Simulation summary

GeBiSb₃Se₇ (P3m1, No. 156) was studied in DFT (LDA), where its E_f equals -0.28 eV atom⁻¹.
Ru₂PtNiAl₄ (P4/mmm, No. 123) was studied in MACE-MPA-0 (machine-learned potential), where its E_f equals -0.80 eV atom⁻¹.
In experiments on HfTiO4 (orthorhombic alpha-PbO2 type, disordered, Pbcn), the formation enthalpy is -2034 kJ/mol (powder, 298 K, oxide-melt solution calorimetry with tabulated oxide enthalpies). Within DFT (PBEsol), ordered Hf₀.₅Ti₀.₅O₂ (R3̄m, No. 166) is found to have an E_f of -3.25 eV atom⁻¹.
Within DFT (LDA), Sn₂HfRuO₆ (I4/m, No. 87) (remark: doubtful: it includes the strain energy of another functional's geometry) is found to have an E_f of -2.09 eV atom⁻¹.
CeLaZn₄ (Imm2, No. 44) was studied in DFT (PBEsol), where its E_f equals -0.28 eV atom⁻¹.
Within DFT (PBE), Nb₃AlCN₃ (Pmm2, No. 25) is found to have an E_f of -0.82 eV atom⁻¹.
ordered IrAl₀.₂₅Ga₀.₇₅ (Im3̄m, No. 229) was studied in PET-MAD-S 1.6 (machine-learned potential), where its E_f equals -0.59 eV atom⁻¹.
Within rSCAN, a nanosheet of ordered W₀.₅Mo₀.₅S₂ is found to have an E_f of -0.98 eV atom⁻¹.